First-principles data

We ran optB88-vdW on In<sub>2</sub>GaYN<sub>4</sub> (indium gallium yttrium nitride) (space group No. 6) (under 6 GPa pressure) and found that its hole effective mass (harmonic mean over directions) is 1.892 m₀.

We ran DFT-PBEsol on Cs<sub>2</sub>AgTaS<sub>4</sub> (cesium silver tantalum sulfide) (space group No. 70) (uniaxially strained by +3% along [100], zero transverse strain) and found that its hole effective mass (harmonic mean over directions) is 1.588 m₀, its total energy per atom referenced to zero strain is 5.095 meV per atom and its uniaxial normal stress (compression negative) is 1.724 GPa.

When Cd<sub>2</sub>BiTaO<sub>6</sub> (cadmium bismuth tantalum oxide) (space group No. 148) (-3% (0001) biaxial strain) is calculated with DFT-PBE (remark: doubtful), the hole effective mass (harmonic mean over directions) is 0.660 m₀ and the total energy per atom referenced to zero strain is 23.16 meV per atom.

Measurements on WSe2 (1H monolayer, P63/mmc) find a hole mass of 0.4 m_e (monolayer, doped, scanning SET compressibility). We ran r²SCAN+rVV10 on 2H-WSe2 (space group P63/mmc) and found that its hole effective mass (harmonic mean over directions) is 0.847 m₀.

We ran PW91+SOC on rock-salt RbBr (under 4 GPa pressure) and found that its hole effective mass (harmonic mean over directions) is 1.060 m₀.

We ran DFT-PBE on aragonite-type PbCO<sub>3</sub> (-1% (001) biaxial strain) (remark: doubtful) and found that its hole effective mass (harmonic mean over directions) is 2.945 m₀.

We ran optB86b-vdW on Ta<sub>2</sub>O<sub>5</sub> (tantalum oxide) (space group No. 12) (+2% (100) biaxial strain) and found that its hole effective mass (harmonic mean over directions) is 1.317 m₀.

When MoSSe (space group No. 156) (+1.5% (0001) biaxial strain, out-of-plane dimension fixed) is calculated with DFT (LDA), the hole effective mass (harmonic mean over directions) is 0.725 m₀.

When YScGaN<sub>3</sub> (yttrium scandium gallium nitride) (space group No. 12) (with the lattice vectors of YScAlN<sub>3</sub>) is calculated with MS2, the hole effective mass (harmonic mean over directions) is 0.462 m₀.

We ran rev-vdW-DF2 on ScGe<sub>2</sub>SbTe<sub>5</sub> (space group No. 156) (+0.5% (0001) biaxial strain) and found that its hole effective mass (harmonic mean over directions) is 0.128 m₀, its total energy per atom referenced to zero strain is 0.331 meV per atom and its mean in-plane stress (negative in compression) is 0.399 GPa.

In the lab, TiO2 (I41/amd) shows a hole mass of 0.8 m_e (anatase). When anatase TiO2 (space group I41/amd) is calculated with DFT-PBEsol, the hole effective mass (harmonic mean over directions) is 1.408 m₀.

As measured, unstrained Si (Fd-3m) has a hole mass of 0.49 m_e (300 K). When open-framework Si (Si24) (space group No. 63) (uniaxially strained by -3.6% along [010], zero transverse strain) is calculated with SCC-DFTB (tight binding), the hole effective mass (harmonic mean over directions) is 0.388 m₀, the total energy per atom referenced to zero strain is 18.75 meV per atom and the uniaxial normal stress (compression negative) is -7.763 GPa.

When MgSnO3 (space group R32) is calculated with DFT-PBEsol, the hole effective mass (harmonic mean over directions) is 2.073 m₀.

When Sc<sub>2</sub>AlGaN<sub>4</sub> (scandium aluminum gallium nitride) (space group No. 47) is calculated with DFT-PBEsol, the hole effective mass (harmonic mean over directions) is 0.278 m₀, the isotropic shear modulus μ (Hill approximation) is 155.4 GPa, the Young's modulus (Voigt–Reuss–Hill average) is 376.7 GPa, the Poisson's ratio (Voigt–Reuss–Hill average) is 0.212 and the isotropic aggregate V<sub>P</sub> is 9.281 km s⁻¹.

When ordered W<sub>0.75</sub>Mo<sub>0.25</sub>S<sub>2</sub> (space group No. 25) is calculated with rev-vdW-DF2 (remark: doubtful), the hole effective mass (harmonic mean over directions) is 0.716 m₀.

When MgCdZn2S4 (space group Amm2) (+1.2% biaxial strain in the (010) plane) is calculated with DFT-PBEsol, the hole effective mass (harmonic mean over directions) is 0.429 m₀, the total energy per atom referenced to zero strain is 2.074 meV per atom and the mean in-plane stress (negative in compression) is 1.408 GPa.

We ran rVV10 on WMoTeSe<sub>3</sub> (space group No. 1) (+1% uniaxial strain parallel to [001]) (remark: doubtful: it relaxed to a cell whose proportions differ from the given one's by over 8%) and found that its hole effective mass (harmonic mean over directions) is 1.049 m₀, its total energy per atom referenced to zero strain is 0.967 meV per atom and its uniaxial normal stress (compression negative) is 1.361 GPa.

When ZrSn2Si3O12 (space group P1) is calculated with DFT-PBEsol (remark: doubtful), the hole effective mass (harmonic mean over directions) is 7.833 m₀.

When InAlO3 (space group R3c) (+1.5% uniaxial strain along [1-100], other dimensions held) is calculated with DFT (LDA) (remark: doubtful), the hole effective mass (harmonic mean over directions) is 3.102 m₀.

Experiment gives unstrained SiC (4H, P63mc) a hole mass of 1 m_e (density-of-states). We ran DFT (LDA) on 8H-SiC (+3% (10-10) biaxial strain) and found that its hole effective mass (harmonic mean over directions) is 0.599 m₀.

When ordered AlAs<sub>0.5</sub>Sb<sub>0.5</sub> (space group No. 115) (-3% uniaxial strain parallel to [100]) is calculated with DFT (LDA), the hole effective mass (harmonic mean over directions) is 0.200 m₀, the total energy per atom referenced to zero strain is 7.566 meV per atom and the uniaxial normal stress (compression negative) is -3.196 GPa.

We ran DFT-PBEsol on Ca<sub>2</sub>TiSnO<sub>6</sub> (calcium titanium tin oxide) (space group No. 25) (under 8 GPa pressure) (remark: doubtful) and found that its hole effective mass (harmonic mean over directions) is 1.764 m₀.

When MgZn7S6Se2 (space group P3m1) (-1.5% biaxial strain in the (0001) plane) is calculated with r²SCAN+rVV10, the hole effective mass (harmonic mean over directions) is 0.440 m₀.

We ran DFT-PBE on MnAl<sub>2</sub>Te<sub>4</sub> (manganese aluminum telluride) (space group No. 42) (-0.8% (001) biaxial strain) (remark: doubtful) and found that its hole effective mass (harmonic mean over directions) is 0.352 m₀.

When FeTeSe (space group No. 31) is calculated with DFT-PBEsol (remark: doubtful: the gap is so narrow that the bands may be inverted), the hole effective mass (harmonic mean over directions) is 0.527 m₀.

When BaTiO<sub>2</sub>S (space group No. 123) is calculated with DFT-PBE, the hole effective mass (harmonic mean over directions) is 0.629 m₀.

We ran DFT-PBE on ordered Ge<sub>0.5</sub>Si<sub>2.5</sub>N<sub>4</sub> (space group No. 6) (+0.75% (001) biaxial strain) and found that its hole effective mass (harmonic mean over directions) is 1.074 m₀, its total energy per atom referenced to zero strain is 1.616 meV per atom and its mean in-plane stress (negative in compression) is 3.159 GPa.

In experiments on unstrained CuCl (F-43m), the hole mass is 2 m_e (experimental value from a literature table). When wurtzite CuCl (space group No. 186) (-0.8% uniaxial strain parallel to [1-100]) is calculated with revPBE, the hole effective mass (harmonic mean over directions) is 1.397 m₀, the total energy per atom referenced to zero strain is 0.110 meV per atom and the uniaxial normal stress (compression negative) is -0.195 GPa.

We ran DFT-PBE on Pb<sub>3</sub>ZrHf<sub>2</sub>O<sub>9</sub> (lead zirconium hafnium oxide) (space group No. 99) and found that its hole effective mass (harmonic mean over directions) is 0.597 m₀.

We ran DFT (LDA) on ordered Mg<sub>0.5</sub>Zn<sub>0.5</sub>Cl<sub>2</sub> (space group No. 12) (+3.6% (100) biaxial strain) (remark: doubtful) and found that its hole effective mass (harmonic mean over directions) is 1.115 m₀.

We ran DFT-PBE on BaSnTi<sub>2</sub>O<sub>6</sub> (barium tin titanium oxide) (space group No. 123) (remark: doubtful) and found that its hole effective mass (harmonic mean over directions) is 0.858 m₀.

We ran SCAN on RbBiSe<sub>2</sub> (rubidium bismuth selenide) (space group No. 166) (remark: doubtful) and found that its hole effective mass (harmonic mean over directions) is 0.817 m₀.